DFT results

Crystal & Space group & System & Theory & Remark & Result & measured \\
\hline
monoclinic TiWO4 & C2/m, No. 12 & under biaxial strain of -1% in the (001) plane & DFT-PBE & - & energy relative to the unstrained cell 3.334 meV/atom; mean in-plane stress, positive in tension -4.126 GPa & - \\
tetragonal HfSnO4 & P-421m, No. 113 & - & DFT-r2SCAN & - & calculated smallest direct gap 3.352 eV & - \\
orthorhombic TiCl2Br2 & Cmmm, No. 65 & - & PBE+D3(BJ) & - & density 2.622 g/cm³; mean distance to the nearest neighbour 2.403 Å; lattice constant a 4.816 Å; lattice constant b 15.27 Å; lattice constant c 4.800 Å; mean distance from the Cl site to its 2 nearest neighbours 2.404 Å & - \\
monoclinic Al3As2Sb & Cm, No. 8 & under biaxial strain of +3% in the (001) plane & DFT-r2SCAN & - & volume 25.9 Å³/atom & - \\
TaMnPb2Si2 & C2/m & - & DFT-PBE & - & net magnetic moment 0.56 μB/atom & - \\
hexagonal AlTa & P-6m2, No. 187 & - & LAK & - & density of states within about 0.2 eV of the Fermi level 0.389 states/eV per atom; mean Fermi velocity 6.509 10⁵ m/s & - \\
rhombohedral AlInO3 & R3m, No. 160 & - & DFT-PBEsol & doubtful & hole mass (harmonic mean over directions) 1.473 m_e & - \\
cubic antimony & Pm-3m, No. 221 & 0.5 GPa & DFT-PBEsol & - & lattice constant a 3.055 Å; density 7.091 g/cm³; mean distance to the nearest neighbour 3.055 Å; shortest distance from Sb to its first shell of neighbours 3.055 Å; longest distance from Sb to its first shell of neighbours 3.055 Å; change in volume -0.819 % & Sb (Pm-3m) at ambient pressure: a = 3.16 Å (diffraction); Sb (R-3m) at ambient pressure: density = 6.6 g/cm³ (293 K) \\